Simulation summary

## CoNiB2 (space group P4/mmm)
LDA results
remark: doubtful: it includes the strain energy of another functional's geometry
ΔHf: -0.07 eV/atom

## Pb6SnS7 (space group R-3, No. 148)
PBE results
softest optical mode frequency at q = 0 (negative if unstable): 49.46 cm-1

## La2ScTiO6 (space group P4/mmm, No. 123)
MACE-MPA-0 (machine-learned potential) results
volume per atom: 12.9 Å^3/atom

## sulvanite copper niobium sulfide (space group P-43m, No. 215), under uniaxial strain of +1% in the [001] direction
MACE-MPA-0 (machine-learned potential) results
volume per atom: 21.5 Å^3/atom
experiment: unstrained Cu3NbS4 (P-43m): volume 20.80 Å³/atom (294 K, diffraction)